DFT results

According to PET-OMAD-S (machine-learned potential), CuAu-I Ga<sub>0.5</sub>Al<sub>0.5</sub>As has a G<sub>H</sub> of 36.66 GPa, an isotropic Young's modulus in the Voigt–Reuss–Hill (VRH) scheme of 92.64 GPa, a Poisson's ratio (Voigt–Reuss–Hill average) of 0.264, a Vickers hardness H<sub>V</sub> from an empirical formula of 5.535 GPa, a v<sub>L</sub> (polycrystal) of 5.048 km/s and a transverse elastic wave velocity in the polycrystal of 2.860 km/s.
At the PBEsol level, hexagonal diamond Si (P6<sub>3</sub>/mmc) (uniaxial strain ∥ [11-20]: +1%) shows a G<sub>H</sub> of 60.45 GPa, an isotropic Young's modulus in the Voigt–Reuss–Hill (VRH) scheme of 148.7 GPa, a strain energy E<sub>s</sub> of 1.018 meV/atom, a σ (uniaxial, tension positive) of 1.630 GPa, a Poisson's ratio (Voigt–Reuss–Hill average) of 0.230 and a v<sub>L</sub> (polycrystal) of 8.623 km/s. In experiments on unstrained Si (Fd-3m), the shear modulus is 64.1 GPa, the Young's modulus is 160 GPa (300 K, nominal value) and the longitudinal speed of sound is 8.95 km/s (298 K, isotropic average from elastic moduli). In experiments on unstrained Si (phase not stated), the Poisson's ratio is 0.22 (isotropic average).
According to PET-OMAD-S (machine-learned potential), tetragonal CuInTe<sub>2</sub> (I-42d) has a G<sub>H</sub> of 18.19 GPa, an isotropic Young's modulus in the Voigt–Reuss–Hill (VRH) scheme of 48.50 GPa, a C11 of 62.56 GPa, a C12 of 41.17 GPa, a C13 of 41.40 GPa and a C33 of 63.31 GPa. Experimentally, CuInTe2 (I-42d) has a Young's modulus of 64 GPa (chalcopyrite, ultrasound).
According to PET-OMAD-S (machine-learned potential), hcp Mg (P6<sub>3</sub>/mmc) (at 1 GPa) has a G<sub>H</sub> of 21.31 GPa, an isotropic Young's modulus in the Voigt–Reuss–Hill (VRH) scheme of 54.18 GPa, a C11 of 69.00 GPa, a C12 of 28.76 GPa, a C13 of 21.22 GPa and a C33 of 74.95 GPa. Experiment gives Mg (P63/mmc) at ambient pressure a shear modulus of 17.3 GPa (single crystal, Hill average of measured single-crystal constants), a Young's modulus of 44 GPa (tensile), a C12 of 24.9 GPa (single crystal) and a C13 of 21.7 GPa. Experiment gives Mg (hcp, P63/mmc) at ambient pressure a C11 of 58.5 GPa (single crystal, 298 K). Experiment gives Mg (hexagonal, P63/mmc) at ambient pressure a C33 of 61.55 GPa (single crystal, 298 K).
At the MACE-MPA-0 (machine-learned potential) level, monoclinic ordered Ta<sub>0.5</sub>Nb<sub>0.5</sub>Mo (P2/m) shows a G<sub>H</sub> of 78.33 GPa, an isotropic Young's modulus in the Voigt–Reuss–Hill (VRH) scheme of 213.0 GPa, a Poisson's ratio (Voigt–Reuss–Hill average) of 0.359, a v<sub>L</sub> (polycrystal) of 5.570 km/s, a transverse elastic wave velocity in the polycrystal of 2.609 km/s and a Debye temperature from elastic constants of 341.4 K.
According to PET-OMAD-S (machine-learned potential), tetragonal ordered InP<sub>0.75</sub>Sb<sub>0.25</sub> (I-42m) has a G<sub>H</sub> of 27.73 GPa, an isotropic Young's modulus in the Voigt–Reuss–Hill (VRH) scheme of 71.61 GPa, a C11 of 81.08 GPa, a C12 of 45.94 GPa, a C13 of 44.63 GPa and a C33 of 81.47 GPa.
According to PBEsol, luzonite-type In<sub>0.25</sub>Ga<sub>0.75</sub>P has a G<sub>H</sub> of 46.02 GPa, an isotropic Young's modulus in the Voigt–Reuss–Hill (VRH) scheme of 115.7 GPa, a highest zone-center phonon frequency of the computed cell of 356.9 cm-1, an enthalpy of mixing ΔH<sub>mix</sub> from the F-43m end members InP and GaP of 21.06 meV/atom, a Poisson's ratio (Voigt–Reuss–Hill average) of 0.257 and a Vickers hardness H<sub>V</sub> from an empirical formula of 6.948 GPa.
At the PBEsol level, 2H-SiC (P63mc) shows a G<sub>H</sub> of 184.7 GPa, an isotropic Young's modulus in the Voigt–Reuss–Hill (VRH) scheme of 434.2 GPa, an E − E<sub>ZB</sub> of 2.02 meV/atom, a Poisson's ratio (Voigt–Reuss–Hill average) of 0.175 and a Vickers hardness H<sub>V</sub> from an empirical formula of 27.89 GPa. In the lab, SiC (alpha, P63mc) shows a Knoop hardness of 2480 kgf/mm² (abrasive grade, about 98% SiC). In the lab, SiC (hexagonal (α), P63mc) shows a shear modulus of 168.3 GPa (293 K). In the lab, SiC (phase not stated) shows a Young's modulus of 410 GPa (ceramic, 293 K) and a Poisson's ratio of 0.14 (ceramic grade SiC-2).
According to SevenNet-l3i5 (machine-learned potential), tetragonal Ti<sub>2</sub>RuMo (P4/mmm) has a G<sub>H</sub> of 49.14 GPa, an isotropic Young's modulus in the Voigt–Reuss–Hill (VRH) scheme of 135.7 GPa, a C11 of 265.1 GPa, a C12 of 151.4 GPa, a C13 of 147.3 GPa and a C33 of 279.6 GPa.
At the MACE-MPA-0 (machine-learned potential) level, cubic Mo<sub>3</sub>Ni (Pm-3m) shows a G<sub>H</sub> of 59.53 GPa, an isotropic Young's modulus in the Voigt–Reuss–Hill (VRH) scheme of 165.7 GPa, a C11 of 302.3 GPa, a C12 of 230.6 GPa, a C44 of 83.57 GPa and a Poisson's ratio (Voigt–Reuss–Hill average) of 0.392.
At the PBE level, rock-salt LiBr (Fm-3m) shows a G<sub>H</sub> of 16.13 GPa, an isotropic Young's modulus in the Voigt–Reuss–Hill (VRH) scheme of 40.03 GPa, a C11 of 42.25 GPa, a C12 of 17.47 GPa, a C44 of 19.24 GPa and a highest zone-center phonon frequency of the computed cell of 169.2 cm-1. Measurements on it find a shear modulus of 14.7 GPa (rock salt, 300 K, Hill average of single-crystal elastic constants, ultrasonic pulse), a Young's modulus of 37.67 GPa (NaCl structure, polycrystal, 298 K, Voigt-Reuss-Hill average of single-crystal constants, from single-crystal elastic constants), a C11 of 39.2 GPa (NaCl type, single crystal, 300 K, adiabatic), a C12 of 18.8 GPa (rock salt, single crystal) and a C44 of 18.85 GPa (NaCl type, single crystal, 300 K, adiabatic).
According to PBE, NaCl-type KBr has a G<sub>H</sub> of 7.50 GPa, an isotropic Young's modulus in the Voigt–Reuss–Hill (VRH) scheme of 18.98 GPa, a C11 of 30.34 GPa, a C12 of 5.05 GPa and a C44 of 5.21 GPa. When it is measured, the shear modulus is 7.83 GPa (rock salt, 298 K, Hill average of single-crystal constants, ultrasonic pulse), the Young's modulus is 26.9 GPa (cubic, single crystal), the C11 is 34.68 GPa (NaCl type, single crystal, 298 K, adiabatic), the C12 is 5.6 GPa (rocksalt) and the C44 is 5 GPa (NaCl type, single crystal).